At the MACE-MPA-0 (machine-learned potential) level, Sr2HfSiO6 (Fm-3m, cubic) (remark: without LO-TO splitting) shows a top optical phonon of 795 cm⁻¹.
According to DFT (PBEsol), Sn3SiO8 (P2) (+3% uniaxial strain along [100], other dimensions held) has an energy relative to the unstrained cell of 8.183 meV/atom and a uniaxial stress, positive in tension of 8.471 GPa.
According to DFT (r2SCAN), D022 tantalum trialuminide has a lowest optical phonon at the zone centre (negative if imaginary) of 163.3 cm⁻¹.
At the DFT (r2SCAN) level, Co2NiSi6 (P-3m1, trigonal) shows a density of states within about 0.2 eV of the Fermi level of 0.207 states/eV per atom.
According to DFT (PBEsol), SnGe2SiO8 (P2/m, monoclinic) (-1% (001) biaxial strain) has a longest distance from Si to its first shell of neighbours of 1.840 Å and a strain normal to the (001) plane of 1.133 %.
At the mBJ level, SnC2O6 (C222, orthorhombic) shows a calculated band gap of 3.8 eV.
According to PBE+U, Gd2GaSbO7 (Imma, orthorhombic) has a lattice constant a of 7.281 Å, a lattice constant b of 7.426 Å and a lattice constant c of 10.38 Å.
According to DFT (r2SCAN), TaNbV2N4 (Pmm2, orthorhombic) (remark: doubtful) has a density of states within about 0.2 eV of the Fermi level of 0.088 states/eV per atom.
According to DFT (r2SCAN), magnesium sulfate (MgSO4) (Cmcm, orthorhombic) has a mean electron mass of 0.49 electron masses.
According to DFT (PBEsol), CuAu-ordered Ga2AsP (P-4m2, tetragonal) (+2% (001) biaxial strain) has an energy relative to the unstrained cell of 6.488 meV/atom and a mean in-plane stress, positive in tension of 2.345 GPa.
At the PET-MAD-S 1.6 (machine-learned potential) level, SiGe (P3m1, trigonal) (-1% (10-10) biaxial strain) (remark: without LO-TO splitting) shows a top optical phonon of 490 cm⁻¹. Experimentally, Si0.5Ge0.5 (diamond-type random alloy, Fd-3m) has a highest zone-centre phonon of 490 cm⁻¹ (film, 300 K, Raman scattering).
At the GW (G₀W₀@PBE) level, B2PN (P-4m2) (-2.4% biaxial strain in the (001) plane, other dimensions held) shows a calculated band gap of 1.2 eV.
At the DFT (LDA) level, Ti2Nb2CN3 (I4/mmm, tetragonal) (+3.6% [110]/[001] shear strain) shows a mean distance to the nearest neighbour of 2.132 Å, a shortest distance from Nb to its first shell of neighbours of 2.144 Å and a longest distance from Nb to its first shell of neighbours of 2.152 Å.
At the MS2 level, YSc3AlN5 (Cm, monoclinic) shows a mean electron mass of 0.28 electron masses.
According to HSE06@PBE, calcium nitride hydride (Ca2NH) (P-3m1, trigonal) has a calculated band gap of 2.8 eV.
At the DFT (r2SCAN) level, rutile-type silica shows a calculated smallest direct gap of 6.512 eV. In the lab, SiO2 (P42/mnm) shows an optical gap of 8.75 eV (single crystal, 290 K, optical absorption threshold).
At the SevenNet-0 (machine-learned potential) level, orthorhombic magnesium silicon nitride (Pna2_1, orthorhombic) (-2% [100] uniaxial strain) shows an energy relative to the unstrained cell of 2.986 meV/atom and a uniaxial stress, positive in tension of -4.347 GPa.
According to DFT (PBE), ZrAlB4 (Pmmm, orthorhombic) (+2% (001) biaxial strain) has a calculated band gap of 0.0 eV.
At the DFT (PBE) level, BaSrTa2O6 (Amm2) shows a volume of 14 Å³ per atom.
At the MACE-MPA-0 (machine-learned potential) level, ZrW2TiSi4 (Pm, monoclinic) (+0.75% (001) biaxial strain) (remark: doubtful: it relaxed to a cell whose proportions differ from the given one's by over 8%) shows an energy relative to the unstrained cell of 0.988 meV/atom and a mean in-plane stress, positive in tension of 1.421 GPa.
According to PBE+U, RbVAs2O8 (R-3, rhombohedral) has a lattice constant a of 5.012 Å and a lattice constant c of 27.52 Å.
According to DFT (PBEsol), KVTe2 (R3m, rhombohedral) has a net moment of 0.5 μB per atom.
According to DFT (PBEsol), Ti4Al2CN (P-3m1, trigonal) (external pressure of 5 GPa) has a volume of 13 Å³ per atom.
According to DFT (PBEsol), GeSiO4 (I4_1md, tetragonal) (+2.25% [001] uniaxial strain) has a lattice constant a of 6.051 Å, a lattice constant c of 5.701 Å, a density of 5.240 g/cm³, a mean distance to the nearest neighbour of 1.805 Å, a shortest distance from O to its first shell of neighbours of 1.785 Å and a longest distance from O to its first shell of neighbours of 1.903 Å.